BEEF-vdW predicts that GaIn4PAs4 (space group R3m) has an average volume per atom of 28.3 A^3/atom.
N12 gives Cd5Se3Te2 (space group R3m) (+0.75% uniaxial strain along [0001]) an average volume per atom of 31.0 A^3/atom.
DFT (PBEsol) predicts that GaAlAsSb (space group Cc) has an average volume per atom of 25.6 A^3/atom.
r²SCAN+D3(BJ) gives Sn4S6TeSe (space group Cm) an average volume per atom of 25.3 A^3/atom.
SCAN+rVV10 gives Ge3S5Se (space group Cm) (+1% biaxial strain in the (001) plane) an average volume per atom of 20.7 A^3/atom.
DFT-LDA gives AlGaB2Sb4 (space group Pmm2) an average volume per atom of 22.5 A^3/atom.
SCAN+rVV10 gives Sb2BiPTe2Se4 (space group Cm) an average volume per atom of 28.8 A^3/atom.
PET-MAD-S 1.6+D3(BJ) (machine-learned potential) predicts that AgKF6 (space group R-3m) (at 6 GPa) has an average volume per atom of 12.5 A^3/atom.
Experimentally, unstrained AlAgS2 (I-42d) has a volume of 20.80 Å³/atom (diffraction). r2SCAN meta-GGA gives chalcopyrite AlAgS2 (space group I-42d) (+1% uniaxial strain along [001]) an average volume per atom of 21.3 A^3/atom.
HSE06 hybrid DFT gives AlGa2InSb4 (space group I-4) (+2% uniaxial strain along [110]) an average volume per atom of 30.8 A^3/atom.
r2SCAN meta-GGA predicts that Al3Pt2 (space group P-3m1) has an average volume per atom of 15.9 A^3/atom.
DFT (PBEsol) predicts that NaLiSc2Te4 (space group I-4) has an average volume per atom of 35.2 A^3/atom.
PET-OMat-S (machine-learned potential) gives Al3Cu2Ir (space group Cmmm) an average volume per atom of 13.4 A^3/atom.
DFT (PBEsol) predicts that SrAg2Zn (space group R3m) has an average volume per atom of 23.5 A^3/atom.
MS1 predicts that Hg3Te2F2 (space group I213) has an average volume per atom of 26.0 A^3/atom.
r2SCAN meta-GGA gives Al4Ga2N3P3 (space group Cm) an average volume per atom of 15.1 A^3/atom.
r2SCAN meta-GGA predicts that GaCoFeHf (space group F-43m) has an average volume per atom of 13.2 A^3/atom.
HSE06 hybrid DFT gives GaAl2Ag3Sc3Li3 (space group Imm2) an average volume per atom of 16.8 A^3/atom.
As measured, unstrained MoP (P-6m2) has a volume of 14.35 Å³/atom (diffraction). PET-MAD-S 1.6 (machine-learned potential) predicts that WC-type MoP (+2.4% uniaxial strain along [1-100]) has an average volume per atom of 14.6 A^3/atom.
r2SCAN meta-GGA predicts that In6Zn3HfLa2 (space group C2/m) has an average volume per atom of 23.3 A^3/atom.
HSE06 hybrid DFT predicts that Al2In3PAs4 (space group R3m) has an average volume per atom of 25.6 A^3/atom.
DFT (PBEsol) predicts that AgPdYCa (space group F-43m) has an average volume per atom of 21.9 A^3/atom.
vdW-DF2 predicts that Mg2La2Au2Si3Ge (space group C2) has an average volume per atom of 22.3 A^3/atom.
HSE06 hybrid DFT gives L21 FeCo2Si (-1.2% uniaxial strain along [001]) an average volume per atom of 11.0 A^3/atom.